Sb₃GaAlN₅ in No. 160; PET-OMat-S (machine-learned potential); ΔEf: 0.1 eV per atom
Ga2SeS in P3m1, +1% uniaxial strain along [1-100]; r2SCAN+D3(BJ); a-axis lattice constant: 3.693 Å; unit-cell edge length c: 15.74 Å; ρ_calc: 4.500 g/cm3; mean nearest-neighbor separation: 2.393 Å; minimum first-shell coordination distance d_min of Ga: 2.354 Å; longest Ga bond length in the first coordination shell: 2.439 Å
PdPbBr6 in R-3m; DFT-r2SCAN; ΔEf: -0.7 eV per atom
α′-Ag3In in Pm-3m, +1.12% shear strain between [001] and [110]; DFT-HSE06; computed band gap: 0.0 eV
B₅N₄Sb in No. 44; N12; V/N: 8 Å³ per atom
TiAg in No. 123; SG4; V/N: 16 Å³ per atom; vs experiment: volume 17.17 Å³/atom (diffraction)
La₂InSn in No. 123; DFT-HSE06; computed band gap: 0.0 eV
CdGa₂Te₄ in No. 111; DFT-PBEsol (remark: without LO-TO splitting); top zone-centre optical mode: 221 cm-1; vs experiment: CdGa2Te4 (I-4): highest zone-centre phonon 234 cm⁻¹ (Raman scattering)
solid hydrogen peroxide (HO), (110) biaxial strain, ε = +2.4%; r2SCAN+D3(BJ); frequency of the lowest Γ-point optical mode (negative values denote imaginary frequencies): 91.04 cm-1
LaPbO2Cl in P21/m; SevenNet-0+D3(BJ) (machine-learned potential); arithmetic mean of the Voigt and Reuss shear moduli: 12.19 GPa; polycrystalline Young's modulus (Hill): 33.14 GPa; Hill-averaged Poisson ratio: 0.359; polycrystalline longitudinal sound velocity: 2.990 km/s; isotropic aggregate VS: 1.402 km/s; θD from the mean sound velocity: 167.3 K
Mg2Ge2As3P in C2; DFT-PBEsol; V/N: 24 Å³ per atom
LiCu2VS3Se in Cm; AM05 (remark: doubtful); hole effective mass mh* harmonically averaged over directions: 0.793 m0
HgSbP in Cm, -1.6% uniaxial strain along [010]; r2SCAN-L; near-Fermi-level density of states (DOS, window half-width ≈ 0.2 eV): 0.046 states/eV per atom
SrSe₃ in No. 113; PET-OMat-S (machine-learned potential); elastic constant C44: 17.62 GPa; Hill-averaged Poisson ratio: 0.260; polycrystalline longitudinal sound velocity: 3.395 km/s; isotropic aggregate VS: 1.933 km/s; θD from the mean sound velocity: 214.1 K
Cs3Na3P2 in R-3m; PBEsol+D3 (remark: without LO-TO splitting); top zone-centre optical mode: 308 cm-1
alpha-AlF3 in R-3c; DFT-r2SCAN; V/N: 11 Å³ per atom; vs experiment: volume 10.92 Å³/atom (diffraction)
Sc₂AlGaW₂O₁₂ in No. 147; PET-OMat-S (machine-learned potential); arithmetic mean of the Voigt and Reuss shear moduli: 88.45 GPa; polycrystalline Young's modulus (Hill): 226.8 GPa; highest Γ-point phonon frequency of the simulation cell: 775.5 cm-1; excess enthalpy over a mechanical mixture of P-31c ScAlWO₆ and P-31c ScGaWO₆: -0.413 meV per atom; Hill-averaged Poisson ratio: 0.282; polycrystalline longitudinal sound velocity: 6.836 km/s
Be₂Si₂P₃Sb in No. 5; DFT-HSE06; computed band gap: 1.4 eV
Si₅Ge₃ in No. 1; DFT-PBEsol; frequency of the lowest Γ-point optical mode (negative values denote imaginary frequencies): 101.7 cm-1
Cu₂VS₄ in No. 111, (001) biaxial strain, ε = +2.4%; DFT (LDA); near-Fermi-level density of states (DOS, window half-width ≈ 0.2 eV): 0.711 states/eV per atom; strain energy Es: 7.800 meV per atom; avg. in-plane stress (+ = tension): 2.648 GPa
Ga₂Al₂P₃Sb in No. 160, shear strain of +4.5% between the [0001] and [1-100] directions; evGW@r2SCAN; computed minimum direct band gap: 1.352 eV
Ta₃Mo₅ in No. 38; PET-OMat-S (machine-learned potential); V/N: 17 Å³ per atom
ZnO in P63mc, -1% biaxial strain in the (11-20) plane; DFT-HSE06; computed minimum direct band gap: 2.406 eV; strain energy Es: 1.481 meV per atom; avg. in-plane stress (+ = tension): -1.959 GPa; vs experiment: unstrained ZnO (wurtzite, P63mc): band gap 3.2 eV
Rb₃Sc₂AlSb₃H₃ in No. 146; DFT-PBEsol; V/N: 29 Å³ per atom
L10 NiFe in P4/mmm; DFT-r2SCAN (remark: without LO-TO splitting); top zone-centre optical mode: 307 cm-1
HgZn₃S₃Se in No. 160; DFT-r2SCAN; hole effective mass mh* harmonically averaged over directions: 0.390 m0
SrCa₅S₆ in No. 12; DFT-PBEsol; bulk modulus B0: 60 GPa
Pt₃Se₄S₄ in No. 146; MACE-MPA-0 (machine-learned potential); highest Γ-point phonon frequency of the simulation cell: 306.5 cm-1
AtI₃ in No. 36; rev-vdW-DF2 (remark: without LO-TO splitting); top zone-centre optical mode: 131 cm-1
MgAs₂ in No. 98, under an applied pressure of 1 GPa; mBEEF; V/N: 24 Å³ per atom
In₂Al₃PAs₄ in No. 119, shear strain of +3.6% between the [001] and [100] directions; DFT-r2SCAN; mean nearest-neighbor separation: 2.470 Å; minimum first-shell coordination distance d_min of In: 2.597 Å; longest In bond length in the first coordination shell: 2.629 Å
alpha-cristobalite GeO₂ in No. 92; HSE06+BSE; binding energy of the first direct exciton: 0.905 eV; refractive index at λ = 589 nm from the Bethe–Salpeter equation: 1.787; vs experiment: GeO2 (amorphous): refractive index 1.616 (at 589 nm)